DFT results

formula  system  functional  theoretical band gap [eV]  measured
chalcopyrite AgAlTe2  +1.5% biaxial strain in the (001) plane  PW91  0.96  unstrained AgAlTe2 (I-42d): band gap = 2.27 eV (300 K, room-temperature measurement quoted from Tell et al.)